compound	space group	case	observed	functional	remark	result
orthorhombic ordered PbS0.5Se0.5	Pmmn	-	PbS0.5Se0.5 (alloy, Fm-3m): band gap = 0.33 eV (300 K)	PBE	-	calculated largest spacing between adjacent energy levels near the Fermi level 0.454 eV; calculated energy separation between the highest filled and lowest empty states 0.454 eV
rhombohedral LiBiPb2O6	R3	Hf atom occupying a Pb lattice site (site 2 of 2), 1 in every 6 substituted	-	HSE06@PBE	-	calculated largest spacing between adjacent energy levels near the Fermi level 1.696 eV; calculated energy separation between the highest filled and lowest empty states 1.696 eV
orthorhombic ordered Sn0.5Si0.25Ge0.25O2	Immm	neutral Ge antisite on the Sn site, supercell size: 24 atoms	-	r2SCAN	-	calculated largest spacing between adjacent energy levels near the Fermi level 1.946 eV; calculated energy separation between the highest filled and lowest empty states 1.946 eV
rhombohedral ordered AlP0.5As0.5	R3m	Ge atom occupying an Al lattice site (next to 1 As and 3 P), biaxial ε_∥ = +4.5% in (0001) ({111} in cubic indices), 1/14 substitution	-	PBEsol	-	calculated largest spacing between adjacent energy levels near the Fermi level 0.594 eV; calculated energy separation between the highest filled and lowest empty states 0.000 eV
monoclinic Sr3P4	Cc	Se atom occupying a P lattice site (8-fold site), 1 in every 16 substituted	-	HSEsol	-	calculated largest spacing between adjacent energy levels near the Fermi level 0.635 eV; calculated energy separation between the highest filled and lowest empty states 0.000 eV
rhombohedral Al2S3	R-3c	-	Al2S3 (α, P61): band gap = 4.1 eV (300 K)	optB86b-vdW	-	calculated largest spacing between adjacent energy levels near the Fermi level 2.495 eV; calculated energy separation between the highest filled and lowest empty states 2.495 eV
chalcopyrite In0.5Ga0.5P	I-42d	Al atom occupying a Ga lattice site, 1 in every 8 substituted	undoped In0.5Ga0.5P (alloy, F-43m): band gap = 1.9 eV (298 K, direct, random alloy (disordered Ga/In))	HSE06@PBE	-	calculated largest spacing between adjacent energy levels near the Fermi level 2.013 eV; calculated energy separation between the highest filled and lowest empty states 2.013 eV
trigonal ordered Ga0.5Al0.5N	P3m1	neutral interstitial Al, supercell size: 36 atoms	-	PBE0@PBE	doubtful	calculated largest spacing between adjacent energy levels near the Fermi level 1.734 eV
trigonal ScLuAl2O6	P-3m1	Cl atom occupying an O lattice site (site 1 of 3), 1 in every 18 substituted	-	HSE06	-	calculated largest spacing between adjacent energy levels near the Fermi level 4.904 eV; calculated energy separation between the highest filled and lowest empty states 0.000 eV; net magnetic moment of the simulation cell (spin only) 1 Bohr magnetons; maximum local spin moment 0.192 Bohr magnetons
trigonal InAl2As3	P3m1	-	-	PBE0	-	calculated largest spacing between adjacent energy levels near the Fermi level 2.473 eV; calculated energy separation between the highest filled and lowest empty states 2.473 eV
MoWS3Se	P3m1	-	-	vdW-DF-cx	-	calculated largest spacing between adjacent energy levels near the Fermi level 0.704 eV; calculated energy separation between the highest filled and lowest empty states 0.704 eV
trigonal Sc2Ge2Te5	P-3m1	-	-	HSE06	-	calculated largest spacing between adjacent energy levels near the Fermi level 1.026 eV; calculated energy separation between the highest filled and lowest empty states 1.026 eV